DFT results

HSE06 run on ZnPtO3 (space group R-3) finished: theoretical lowest direct bandgap = 3.46 eV
HSE06 run on LiBa4N2F3 (space group C2/m) finished: theoretical lowest direct bandgap = 2.44 eV
HSE06 run on Mg2SbI (space group I-42d) finished: theoretical lowest direct bandgap = 2.44 eV
HSE06 run on TlInCl2 (space group Fm-3m) finished: theoretical lowest direct bandgap = 2.12 eV
HSE06 run on Li2PoO3 (space group C2/m) finished: theoretical lowest direct bandgap = 2.97 eV
HSE06 run on AgAsSe2 (space group R-3m) finished: theoretical lowest direct bandgap = 1.25 eV; vs experimental value: AgAsSe2 (rocksalt (B1), Fm-3m): band gap 0.9 eV
HSE06 run on Na3As (space group Fm-3m) finished: theoretical lowest direct bandgap = 0.93 eV
HSE06 run on LiMoS2 (space group P-1) finished: theoretical lowest direct bandgap = 1.63 eV
HSE06 run on TiFeOsSi (space group P4/nmm) finished: theoretical lowest direct bandgap = 0.96 eV
HSE06 run on BaI2 (space group R3m) finished: theoretical lowest direct bandgap = 4.21 eV
HSE06 run on alpha-PbSnF4 finished: theoretical lowest direct bandgap = 4.46 eV; vs experimental value: PbSnF4 (fluorite, Fm-3m): band gap 3.5 eV (quenched to room temperature)
HSE06 run on Rb4BeP2 (space group R-3m) finished: theoretical lowest direct bandgap = 1.84 eV
HSE06 run on K2LuF5 (space group Cmcm) finished: theoretical lowest direct bandgap = 8.64 eV
HSE06 run on RbTlPb2F6 (space group Amm2) finished: theoretical lowest direct bandgap = 4.78 eV
HSE06 run on HgP4 (space group P2/m) finished: theoretical lowest direct bandgap = 0.92 eV
HSE06 run on NaPOS2 (space group P21) finished: theoretical lowest direct bandgap = 5.20 eV
r²SCAN run on Li15Ca5LaF28 (space group P4mm) finished: theoretical lowest direct bandgap = 5.32 eV
HSE06 run on KZnP (space group P63/mmc) finished: theoretical lowest direct bandgap = 1.67 eV
HSE06 run on MgAsS3 (space group C2/m) finished: theoretical lowest direct bandgap = 3.26 eV
HSE06 run on PbTiF6 (space group F-43m) finished: theoretical lowest direct bandgap = 6.58 eV
HSE06 run on K2CuNbSe4 (space group Fddd) finished: theoretical lowest direct bandgap = 2.68 eV
HSE06 run on SrPtS (space group Cmc21) finished: theoretical lowest direct bandgap = 1.79 eV
HSE06 run on ordered W0.5Mo0.5Se2 (space group P-6m2) finished: theoretical lowest direct bandgap = 1.69 eV; vs experimental value: W0.5Mo0.5Se2 (alloy, P63/mmc): smallest direct gap 1.56 eV (optical absorption at room temperature)
HSE06 run on RbIBr2 (space group P21/m) finished: theoretical lowest direct bandgap = 2.80 eV
HSE06 run on WS2 (space group P-6m2) finished: theoretical lowest direct bandgap = 2.29 eV; vs experimental value: WS2 (phase not stated): smallest direct gap 1.93 eV (single crystal, 5 K, exciton transition at K point, optical absorption)
HSE06 run on NaSnP (space group P63mc) finished: theoretical lowest direct bandgap = 1.80 eV
HSE06 run on Tl2ZrSnS4 (space group C2/c) finished: theoretical lowest direct bandgap = 1.97 eV
r²SCAN run on 2H-CuScO2 finished: theoretical lowest direct bandgap = 2.57 eV; vs experimental value: CuScO2 (3-layer polytype, R-3m): optical gap 3.88 eV (powder, UV-vis absorption spectra)
r²SCAN run on Ba2AgBi (space group Fm-3m) finished: theoretical lowest direct bandgap = 0.73 eV
HSE06 run on PdGeSe (space group Pca21) finished: theoretical lowest direct bandgap = 0.61 eV
HSE06 run on AcTeBr (space group Pmmn) finished: theoretical lowest direct bandgap = 2.83 eV
HSE06 run on CsRbNb2O6 (space group R3m) finished: theoretical lowest direct bandgap = 4.39 eV